- orthorhombic Pb3O2Br2 (space group Pnma, orthorhombic): r2SCAN+rVV10 average volume per atom 25 Å³ per atom [observed: volume 25.20 Å³/atom (diffraction)]
- Ba3Ir2O9 (space group R-3c), (10-14) surface: r2SCAN specific surface energy 0.7 J/m²
- triclinic Na5Ba4SrMg5Ga5Se20 (space group P1, triclinic): r2SCAN ε(0) 12
- trigonal AsTe2 (space group P-3m1, trigonal): r2SCAN+D4 average volume per atom 28 Å³ per atom
- trigonal HfTa5C3 (space group P31m, trigonal): r2SCAN magnetization M 0.0 Bohr magnetons per atom
- monoclinic NbTe3I (space group C2/c, monoclinic): r2SCAN+rVV10 average volume per atom 34 Å³ per atom
- chalcopyrite ZnGeAs2: r2SCAN average volume per atom 23 Å³ per atom [observed: volume 22.40 Å³/atom (diffraction)]
- spinel AgIn5S8, temperature: 300: Boltzmann equation in r2SCAN direction-averaged lattice contribution to the thermal conductivity at 300 K from Boltzmann transport theory at the r2SCAN level 2.29 W/(m K), smallest eigenvalue of the κL tensor at 300 K (r2SCAN-BTE) 2.29 W/(m K), ratio of maximum to minimum directional lattice thermal conductivity at 300 K from the Boltzmann transport equation with the r2SCAN functional 1.00, average frequency-normalised phonon linewidth at 300 K (Boltzmann transport, r2SCAN) 3.11 %, Wigner coherence term as a fraction of the total lattice thermal conductivity at 300 K (r2SCAN, Boltzmann transport) 10.93 % [observed: AgIn5S8 (alloy, Fd-3m): thermal conductivity 2.6 W/(m K) (300 K, absolute steady-state method)]